Task: estimate the DFT-r2SCAN result for SmAuGe (P63mc).
Answer: theoretical density 10.61 g cm⁻³, E_hull (compound itself excluded from the hull) -106 meV atom⁻¹ and D(E_F) 0.21 per eV per atom

Task: estimate the r²SCAN+rVV10 result for the (2 1 1) ordered AlSb0.5As0.5 surface (I-42d).
Answer: surface energy σ 0.94 J/m2

Q: What does DFT-HSE06 give for TbCu3Te3 (R-3) (remark: 4f levels left out)?
A: The calculated minimum direct band gap is 1.75 eV and the calculated electronic band gap E_g with SOC included is 0.97 eV.

Task: estimate the r²SCAN with spin-orbit coupling result for CdIn4Sb4S (R3m).
Answer: signed inversion gap at the r2SCAN level (positive if normal, negative if inverted) -0.18 eV

Task: estimate the DFT-r2SCAN result for a neutral Ba vacancy in cubic BaPtAs (Ba-rich).
Answer: energy of formation 3.10 eV

Q: What does DFT-r2SCAN give for Ba2CuS3 (Pnma)?
A: The heat of formation is -1.69 eV/atom.

Q: What does DFT-r2SCAN give for Li2GeO3 (Cmc21)?
A: The hole polaron level above the VBM is 2.37 eV and the STH binding energy is 0.898 eV.

Task: estimate the HSEsol result for KPrMo2O8 (C2/c).
Answer: theoretical density 4.98 g cm⁻³ and E_hull (compound itself excluded from the hull) -23 meV atom⁻¹

Q: What does an estimate of Ce³⁺'s light (r²SCAN+U ΔSCF and a learned potential's force constants) give for monoclinic La2SiO5?
A: The estimated Stokes shift for trivalent cerium is 0.17 eV and the est. emission FWHM per band (Ce³⁺ doublet, 300 K) is 172 meV.

Task: estimate the DFT-r2SCAN result for Ca7In3O2 (Cmmm) (remark: the magnetic order is undecided).
Answer: magnetization M 0.02 μB per atom

Task: estimate the DFT-r2SCAN result for TmCuGa3 (I4mm).
Answer: theoretical density 8.56 g cm⁻³, E_hull (compound itself excluded from the hull) -12 meV atom⁻¹ and D(E_F) 0.16 per eV per atom

Q: What does DFT-r2SCAN give for the (0 1 0) InMoO4 surface (Cmmm)?
A: The surface energy σ is 0.59 J/m2.

Task: estimate the r²SCAN+U result for the (1 0 0) Fe2Ge3O8 surface (P43212) (on: cation).
Answer: E_ads(CO) on a metal or metalloid ion -0.61 eV

Q: What does DFT-r2SCAN give for La17Sn6WO36 (P1)?
A: The theoretical density is 6.05 g cm⁻³, the E_hull (compound itself excluded from the hull) is 128 meV atom⁻¹ and the cohesion energy is 6.34 eV/atom.

Task: estimate the r²SCAN+rVV10 result for ScF3 (P6/mmm) (remark: with most of the surface rearranged).
Answer: degree of elongation of the equilibrium particle shape 2.139, flatness of the crystal's equilibrium form 1, dominant facet family's share of the equilibrium crystal shape (ECS) area 80 %, Wulff-shape surface energy Σγ_hkl A_hkl/ΣA_hkl 0.46 J/m2, formation energy at a particle size of 5 nm -4.184 eV/atom and Wulff shape sphericity Ψ 0.81

Task: estimate the DFT-r2SCAN result for Ba2InTaO6 (Fm-3m).
Answer: bulk modulus B 160 GPa

Q: What does r²SCAN+U give for CaMn3(P2O7)2 (P21/c)?
A: The average volume per atom is 11.9 Å^3/atom.

Q: What does r²SCAN+rVV10 give for HgGaSbTe (Pmm2)?
A: The bulk modulus B is 46 GPa.

Task: estimate the DFT-r2SCAN result for TiS3 (P21/m).
Answer: r2SCAN electronic dielectric constant 9.71

Q: What does DFT-PBEsol give for Zr2Au3 (P4/nmm)?
A: The heat of formation is -0.62 eV/atom.

Q: What does r²SCAN+rVV10 give for the (1 1 1) Mo7TeF48 surface (Im-3m)?
A: The surface energy σ is 0.01 J/m2.

Task: estimate the DFT-HSE06 result for Gd3BiMo6O24 (P1).
Answer: calculated electronic band gap E_g with SOC included 4.00 eV

Q: What does r²SCAN+rVV10 give for the (10-10) Mg2Ti3O8 surface (P63mc) (remark: a learned potential puts a cut that couldn't be used 0.15 J/m² lower; the crystal distorts in a learned potential)?
A: The depth of the conduction band minimum below the vacuum level in semilocal DFT is 4.38 eV and the VBM depth below vacuum (semi-local functional) is 7.55 eV.

Q: What does DFT-r2SCAN give for the (0001) U2Os3Al surface (R-3m) (slab: large)?
A: The sulfur adsorption energy calculated with the r²SCAN functional is -2.87 eV.